Simulation summary

hybrid DFT (HSE06) run on Ge3N4 (I-42m) finished: theoretical band gap = 3.4 eV
r2SCAN+U run on NbV2O6 (P21) finished: theoretical band gap = 0.8 eV
r2SCAN+rVV10 run on RuNF₂ (P2/m) finished: theoretical band gap = 0.0 eV
DFT (r2SCAN) run on Y₃N (P-3m1) finished: theoretical band gap = 0.0 eV
GW (G0W0 from r2SCAN) run on Ba₂MgTeO₆ (Fm-3m), start: r²SCAN finished: theoretical band gap = 4.7 eV
r2SCANh run on ScVO₃ (Pnma) finished: theoretical band gap = 1.9 eV
hybrid DFT (HSE06) run on Ca₂SiO₄ (C2/c) finished: theoretical band gap = 6.2 eV
DFT (r2SCAN) run on ZnHfO₃ (R3c) finished: theoretical band gap = 4.2 eV
DFT (r2SCAN) run on SiB₂₀P₂₀ (I4₁md) finished: theoretical band gap = 0.8 eV
DFT (r2SCAN) run on BaAgZnO3 (Pmm2) finished: theoretical band gap = 0.0 eV
r2SCAN+rVV10 run on LaCu₄O₄ (P4/mmm), non-spin-polarized finished: theoretical band gap = 0.0 eV
r2SCAN+U run on Ba₂Fe₃O₆(O₂) (C2) finished: theoretical band gap = 1.4 eV
DFT (r2SCAN) run on Fe₉Si₃O₁₆ (R3m) finished: theoretical band gap = 0.0 eV
hybrid DFT (HSE06) run on 2H-WSe₂ finished: theoretical band gap = 1.5 eV; vs measured: band gap = 1.3 eV (2H, time-resolved ARPES)
r2SCAN+rVV10 run on Ag3ZrNbS5 (P1) finished: theoretical band gap = 0.0 eV
DFT (r2SCAN) run on Ti₂SiC MAX phase finished: theoretical band gap = 0.0 eV
r2SCAN+rVV10 run on MnS (R-3m) finished: theoretical band gap = 2.0 eV
hybrid DFT (HSE06) run on CsTaS₄ (P-1) finished: theoretical band gap = 1.8 eV
DFT (r2SCAN) run on NbRuIn2Sn3 (P-421m) finished: theoretical band gap = 0.0 eV
hybrid DFT (HSE06) run on Al₆WO₁₂ (R-3) finished: theoretical band gap = 4.2 eV
HSE06+D3 run on InTaS4 (P21/c) finished: theoretical band gap = 1.2 eV
DFT (r2SCAN) run on In₂NbO₅ (P6₃/mmc) finished: theoretical band gap = 0.0 eV
DFT-PBEsol run on TiV₂Al (F-43m) finished: theoretical band gap = 0.0 eV
DFT (r2SCAN) run on BiPO₄ (Cmcm) finished: theoretical band gap = 2.7 eV; vs measured: BiPO4 (phase not stated): band gap = 3.7 eV
r2SCAN+rVV10 run on MgCoSb6 (C2/c) finished: theoretical band gap = 0.0 eV
r2SCAN+rVV10 run on RhSbTeO₆ (Cc) finished: theoretical band gap = 0.9 eV
hybrid DFT (HSE06) run on Cs2SiF6 (Fm-3m) finished: theoretical band gap = 9.3 eV
DFT (r2SCAN) run on Ba₂V₄As₃Te (P4/mmm) finished: theoretical band gap = 0.0 eV
r2SCAN+rVV10 run on ZnCO₃·5H₂O (P-1) finished: theoretical band gap = 4.5 eV
DFT (r2SCAN) run on SrCaZrTe4 (P2/m) finished: theoretical band gap = 0.8 eV
hybrid DFT (HSE06) run on FeGa₂N₃ (Cmc2₁) finished: theoretical band gap = 3.2 eV
hybrid DFT (HSE06) run on Zr3Pt4Sb4 (Cm) finished: theoretical band gap = 1.1 eV